TiRu₄ in I4/m, no. 87 | r2SCAN | V/N 14 Å3/atom
Zr2ZnAgIn2 in P-6m2 | HSE06 | V/N 20 Å3/atom
Cd₂OS in P3m1, no. 156, 1.5 GPa | r²SCANh | V/N 20 Å3/atom
GaBiTe₂ in C2/m, no. 12 | r2SCAN | V/N 31 Å3/atom
Nb₄Pt in I4/m, no. 87 | r²SCAN+SOC | V/N 17 Å3/atom
CsRbKAt₃ in C2/m, no. 12 | r2SCAN | V/N 55 Å3/atom
BaCaAg2AsP in C2/m | MACE-MPA-0 (machine-learned potential) | V/N 24 Å3/atom
RbAgTe in P4/nmm, no. 129 | r2SCAN | V/N 33 Å3/atom
Sc₂S₂Te in R3m, no. 160 | vdW-DF2 | V/N 26 Å3/atom
ordered Zr₀.₂₅Ti₀.₇₅S₂ in R3̄m, no. 166, 3 GPa | GFN1-xTB (tight binding) | V/N 18 Å3/atom
ordered Cd₀.₈Mg₀.₂S₀.₂Te₀.₈ in R3m, no. 160 | PBEsol | V/N 32 Å3/atom
C15 ZrCr₂ | HSE06 | V/N 15 Å3/atom; vs experiment: volume = 15.65 Å³/atom (diffraction)